Calculated properties

With MACE-MPA-0 (machine-learned potential), we obtain for RbLuTe<sub>2</sub> (space group P6<sub>3</sub>/mmc) an elastic tensor component C<sub>44</sub> of 14.62 GPa, a Poisson's ratio (Hill) of 0.269, a longitudinal wave velocity of the polycrystalline aggregate of 2.846 km s⁻¹, a polycrystalline shear wave velocity of 1.599 km s⁻¹ and a Debye temperature from elastic constants of 159.2 K.
With GAM, we obtain for La<sub>2</sub>CoIn<sub>8</sub> (space group P4/mmm) a volume of 25.8 Å³ per atom.
With r²SCAN, we obtain for Ti5Mg2 (space group C2/m) a volume of 18.1 Å³ per atom.
With r²SCAN, we obtain for niobium tetratelluride (space group P4/mcc) (ε_[001] = +0.75%, uniaxial) a mean ε<sub>trans</sub> of -0.128 %.
Calculations on Mo<sub>4</sub>S<sub>6</sub>TeSe (space group Pm) with LDA yield a directional harmonic mean hole mass ⟨1/m<sub>h</sub>*⟩⁻¹ of 0.890 m0.
Calculations on InAl<sub>2</sub>N<sub>2</sub>As (space group P3m1) with HSE06 yield a density of states N(E) averaged over approximately E<sub>F</sub> ± 0.4 eV of 0.136 states/eV per atom.
Calculations on LuWO<sub>4</sub> (space group Cmmm) (cell parameters taken from ScWO<sub>4</sub>) with GGA-PBEsol yield a density of states N(E) averaged over approximately E<sub>F</sub> ± 0.2 eV of 0.267 states/eV per atom.
Calculations on TaCoSe<sub>5</sub> (space group Cmcm) with r2SCAN+rVV10 yield a volume of 20.8 Å³ per atom.
With r²SCAN, we obtain for LuSiNO<sub>2</sub> (space group Imma) (cell parameters taken from LuTiNO<sub>2</sub>) a calculated minimum direct energy gap of 1.948 eV.
With MACE-MPA-0+D3(BJ) (machine-learned potential), we obtain for CO2 (space group P42/mnm) (remark: doubtful: it relaxed to a cell whose proportions differ from the given one's by over 8%) a ΔE<sub>f</sub> of -1.51 eV per atom.
With r²SCAN, we obtain for Al2CS (space group I-42d) a bulk modulus B<sub>0</sub> of 122 GPa.
With HSE06, we obtain for zircon-type ZrSiO<sub>4</sub> (-1% (110) biaxial strain) an a-axis lattice constant of 6.623 Å, a cell parameter along the c axis of 5.913 Å, a volumetric mass density of 4.696 g/cm³, an avg. NN distance r<sub>NN</sub> of 1.704 Å, a minimum first-shell distance around O of 1.618 Å and a d<sub>max</sub> from O to its first coordination shell of 1.618 Å. In experiments on unstrained ZrSiO4 (zircon, I41/amd), a = 6.604, c = 5.979 Å (synthetic) and the density is 4.6 g/cm³ (natural zircon sand grains).
With GGA-PBEsol, we obtain for ZrAu4 (space group I4/m) (+2% biaxial strain in the (001) plane) a density of states N(E) averaged over approximately E<sub>F</sub> ± 0.2 eV of 0.345 states/eV per atom, an energy difference ΔE with respect to the unstrained lattice of 4.048 meV/atom and an avg. in-plane stress (+ = tension) of 1.726 GPa.
Calculations on ReNiSn (space group P-43m) (at p = 10 GPa) with r²SCAN yield a density of states N(E) averaged over approximately E<sub>F</sub> ± 0.4 eV of 0.789 states/eV per atom, a near-E<sub>F</sub> spin polarization of 12.82 % and a largest single-site spin moment (m<sub>max</sub>) of 0.670 μ_B.
With GGA-PBEsol, we obtain for MgZrPd<sub>2</sub> (space group P6<sub>3</sub>/mmc) a frequency of the lowest Γ-point optical mode (negative values denote imaginary frequencies) of 67.43 cm-1.
With PET-MAD-S 1.6 (machine-learned potential), we obtain for In<sub>3</sub>Al<sub>2</sub>B<sub>2</sub>N<sub>7</sub> (space group I4mm) (remark: without LO-TO splitting) a maximum zone-center phonon frequency (no LO-TO splitting) of 1752 cm-1.
Calculations on Ag<sub>3</sub>SeH (space group Pm-3m) with LDA yield a longitudinal wave velocity of the polycrystalline aggregate of 4.067 km s⁻¹, a polycrystalline shear wave velocity of 1.633 km s⁻¹ and a Debye temperature from elastic constants of 225.3 K.
Calculations on CoSnTe (space group P2<sub>1</sub>/c) (cell parameters taken from RhSnTe) with HSE06 yield an absorption edge at α = 10 μm⁻¹ of 0.825 eV, a reflectance at 589 nm of 53.36 %, a n at 589 nm of 4.437, an optical extinction coefficient at a wavelength of 589 nm of 2.914, a n at 193 nm of 0.985 and an optical extinction coefficient at a wavelength of 193 nm of 2.120.
Calculations on BaNi<sub>2</sub>Si (space group P6<sub>3</sub>/mmc) with HISS yield a calculated band gap of 0.00 eV.
Calculations on Mg<sub>2</sub>ZrVN<sub>4</sub> (space group P2/m) with AM05 (remark: doubtful: it includes the strain energy of another functional's geometry) yield a ΔE<sub>f</sub> of -1.32 eV per atom.
With HISS, we obtain for C<sub>4</sub>H<sub>6</sub> (space group C2/m) a calculated band gap of 6.62 eV.
With HSE06, we obtain for NaIn<sub>2</sub>Cl<sub>3</sub> (space group Immm) a calculated minimum direct energy gap of 2.412 eV.
Calculations on Cu<sub>3</sub>AsSeS<sub>3</sub> (space group Amm2) with HSE06 (remark: doubtful: it includes the strain energy of another functional's geometry) yield a ΔE<sub>f</sub> of -0.26 eV per atom.
Calculations on CrPt<sub>6</sub>Ga (space group P4/mmm) with GGA-PBEsol yield a magnetic moment per atom of 0.31 μB per atom.
With MACE-MPA-0 (machine-learned potential), we obtain for HfTa2TiO8 (space group P2/m) a volume of 11.9 Å³ per atom.
Calculations on Cd<sub>3</sub>ZnS<sub>2</sub>Se<sub>2</sub> (space group P3m1) with WC yield a calculated band gap of 0.54 eV.
With optB88-vdW, we obtain for Ta4FeCu3 (space group P4/mmm) a density of states N(E) averaged over approximately E<sub>F</sub> ± 0.2 eV of 1.040 states/eV per atom.
With SevenNet-l3i5+D3(BJ) (machine-learned potential), we obtain for C<sub>4</sub>H<sub>12</sub>Cl<sub>2</sub>CuN<sub>20</sub> (space group P4nc) a volume of 10.0 Å³ per atom. When it is measured, the volume is 10.27 Å³/atom (294 K, diffraction).
With r²SCAN, we obtain for TiRuAs (space group P-62m) (on the lattice of TiFeAs) a density of states N(E) averaged over approximately E<sub>F</sub> ± 0.2 eV of 0.644 states/eV per atom.
Calculations on Sn<sub>3</sub>Si<sub>3</sub>C<sub>4</sub>Ge<sub>2</sub> (space group P3m1) with mBEEF yield a density of states N(E) averaged over approximately E<sub>F</sub> ± 0.4 eV of 0.123 states/eV per atom.
Calculations on C14H10 (space group P21) (at 3 GPa) with vdW-DF3-opt1 yield a calculated minimum direct energy gap of 2.518 eV.
With GGA-PBEsol, we obtain for AuPt5 (space group C2/m) (at 16 GPa) a density of states N(E) averaged over approximately E<sub>F</sub> ± 0.2 eV of 1.386 states/eV per atom, a shear modulus (VRH average) of 78.63 GPa, a Hill-averaged Young's modulus of 219.5 GPa, a Poisson's ratio (Hill) of 0.396, a longitudinal wave velocity of the polycrystalline aggregate of 4.519 km s⁻¹ and a polycrystalline shear wave velocity of 1.878 km s⁻¹.